1. tetragonal CaS₂ in #140: r2SCAN bulk modulus 60 GPa
2. rhombohedral Al₂PSb in #160, -1.5% biaxial strain in the (10-10) plane: HSE06 calculated smallest direct gap 0.995 eV
3. MgYAu2Cd2 in P-3m1, +1.5% biaxial strain in the (0001) plane: HSE06 calculated band gap 0.00 eV
4. orthorhombic Sn₄SSeTe₂ in #25: r2SCAN+SOC (remark: doubtful: the gap is so narrow that the bands may be crossed or inverted) calculated smallest direct gap 0.035 eV
5. post-perovskite MgGeO₃ in #63, +0.75% uniaxial strain along [010]: rigid-ion Morse (force field) volume 9.4 Å³/atom; vs measured: unstrained MgGeO3 (C2/c): volume 10.88 Å³/atom (293 K, diffraction)
6. CaIn2TiO6 in R3, at 3 GPa: r2SCAN change in volume -1.772 %
7. tetragonal Au₂AgSn in #119: WC density of states within about 0.2 eV of the Fermi level 0.264 states/eV per atom, mean Fermi velocity 9.536 10⁵ m/s
8. stannite Cu2CdSiTe4 in I-42m, +3% biaxial strain in the (110) plane: HISS+SOC calculated smallest direct gap 1.230 eV, energy relative to the unstrained cell 15.13 meV/atom, mean in-plane stress, positive in tension 2.798 GPa
9. tetragonal Cu₂GaBS₄ in #82, +4.5% uniaxial strain along [100]: r2SCAN lowest optical phonon at the zone centre (negative if imaginary) 79.69 cm⁻¹
10. cubic VIr₃ in #221, at 6 GPa: HSE12+SOC calculated band gap 0.00 eV
11. orthorhombic W₂CSi in #31: HSEsol+SOC volume 12.6 Å³/atom
12. trigonal Nb₂WTiC₄ in #156: r2SCAN volume 11.1 Å³/atom